Calculated properties

Li2ZrN2 (space group P-3m1) by HSE06 -> computed least direct gap 3.59 eV, density 4.42 g/cm³, energy above competing phases -115 meV/atom
tetragonal WBaO₄ by HSE06 -> computed least direct gap 6.38 eV
LuNbPd2Sn2 (space group I-42d) by HSE06 -> computed least direct gap 0.91 eV
rhombohedral NaScS₂ (sodium scandium sulfide) (space group #166) by r²SCANh -> computed least direct gap 3.55 eV, density 2.74 g/cm³, energy above competing phases -171 meV/atom
KSbP2S6 (space group P21) by PBE -> computed least direct gap 2.27 eV [measured: optical gap 2.9 eV (give or take 0.1, at room temperature, by diffuse reflectance, on a powder)]
monoclinic KBaBiCl₆ (potassium barium bismuth chloride) (space group #7) by HSE06 -> computed least direct gap 4.87 eV
rhombohedral CsLuS₂ (cesium lutetium sulfide) (space group #166) by HSE06 -> computed least direct gap 3.76 eV
monoclinic NaVWO₆ (sodium vanadium tungsten oxide) (space group #8) by HSE06 -> computed least direct gap 4.49 eV
cubic CeMgF₆ (cerium magnesium fluoride) (space group #225) by HSE06 -> computed least direct gap 5.25 eV
SrSnN2 (space group R-3m) by r²SCAN+rVV10 -> computed least direct gap 1.56 eV
rhombohedral CaTiO₃ (calcium titanium oxide) (space group #167) by HSE06 -> computed least direct gap 3.89 eV [measured: CaTiO3 (orthorhombic perovskite, Pnma): smallest direct gap 3.5 eV (Gamma-Gamma, approximate)]
SrHgO2 (space group R-3m) by r²SCANh -> computed least direct gap 4.04 eV, density 6.61 g/cm³, energy above competing phases -163 meV/atom
Mg2Pb (space group Fm-3m) by HSE06 -> computed least direct gap 0.65 eV
orthorhombic K₂CoS₂ (potassium cobalt sulfide) (space group #72) by HSE06 -> computed least direct gap 3.70 eV
YH2Cl (space group R-3m) by HSE06 -> computed least direct gap 2.68 eV
rhombohedral BeCrN₂ (beryllium chromium nitride) (space group #160) by HSE06 -> computed least direct gap 1.89 eV